First-principles data

- Ga4AlSb2As3 [Cm]: r2SCAN formation energy -0.4 eV atom⁻¹
- WMo3S6Te2 [Pm]: PBE+D3(BJ) formation energy -0.8 eV atom⁻¹
- Sr4Pd8As4BiSbP2 [I4mm]: r2SCAN formation energy -0.8 eV atom⁻¹
- ordered Mg0.75Cd0.25 [Pm-3m]: PBE (remark: doubtful: it includes the strain energy of another functional's geometry) formation energy 0.0 eV atom⁻¹ [expt.: Mg3Cd (DO19, P63/mmc): formation enthalpy -22.6 kJ/mol]
- Bi4S4ICl3 [Pm]: r2SCAN+D3(BJ) formation energy -0.8 eV atom⁻¹
- ordered Hf0.5Zr0.5O2 [P21/c]: PBE formation energy -3.4 eV atom⁻¹
- silver indium chloride AgInCl4 [C2/m]: PET-OMat-S+D3(BJ) (machine-learned potential) formation energy -1.1 eV atom⁻¹
- GaNbS2Se2 [Pm]: r2SCAN+D3(BJ) formation energy -0.8 eV atom⁻¹
- MnFe2Co2Ni7 [P2/m]: PBEsol formation energy -0.1 eV atom⁻¹
- titanium tantalum molybdenum silicide TiTa2MoSi8 [Pmm2]: PBE formation energy -0.3 eV atom⁻¹
- SnBiSbTe4 [R3m], two-dimensional structure, 1 ML: LDA (remark: doubtful: it includes the strain energy of another functional's geometry) formation energy -0.2 eV atom⁻¹
- ordered Na0.5Li0.5S [P3m1]: PBE formation energy -0.9 eV atom⁻¹
- ZrNb2CN2 [I4/mmm]: PBE (remark: doubtful: it includes the strain energy of another functional's geometry) formation energy -1.1 eV atom⁻¹
- cobalt nickel silicide CoNi4Si10 [C2/m]: PBE formation energy -0.4 eV atom⁻¹
- niobium molybdenum sulfide NbMoS4 [Cm]: r2SCAN (remark: doubtful: it includes the strain energy of another functional's geometry) formation energy -1.1 eV atom⁻¹
- ordered Sc0.5In0.5N [Pmmn]: SevenNet-0 (machine-learned potential) formation energy -0.8 eV atom⁻¹
- ordered Cs0.75Rb0.25F [Pm-3m]: PBEsol formation energy -2.7 eV atom⁻¹
- BiSb5Se2Te7 [Cm], two-dimensional structure, 1 ML: rev-vdW-DF2 formation energy -0.1 eV atom⁻¹
- AlGa7Te2Se2S4, sheet: PBE formation energy -0.6 eV atom⁻¹
- SnSi2CGe2 [Imm2]: PBEsol formation energy 0.2 eV atom⁻¹
- ordered Ge0.4Si0.6 [C2/m]: TPSS (remark: doubtful: it includes the strain energy of another functional's geometry) formation energy 0.0 eV atom⁻¹
- 2H-TaS2: vdW-DF-cx formation energy -1.3 eV atom⁻¹ [expt.: formation enthalpy -354 kJ/mol (powder, Kubaschewski's thermochemical tables)]
- AgAu3In4N4I4 [C2]: PET-MAD-S 1.6 (machine-learned potential) formation energy 0.1 eV atom⁻¹
- Cd3SeTe2 [P3m1]: PBE formation energy -0.5 eV atom⁻¹